Calculated properties

Task: estimate the HSE06 hybrid DFT result for a sheet of Sn3GeS8 (+2% uniaxial strain along a shortest lattice vector).
Answer: calculated E_g (direct) 2.071 eV

Task: estimate the DFT (PBEsol) result for wurtzite CdSe (P63mc).
Answer: average volume per atom 28 A^3/atom
Experiment gives it a volume of 28.05 Å³/atom (diffraction).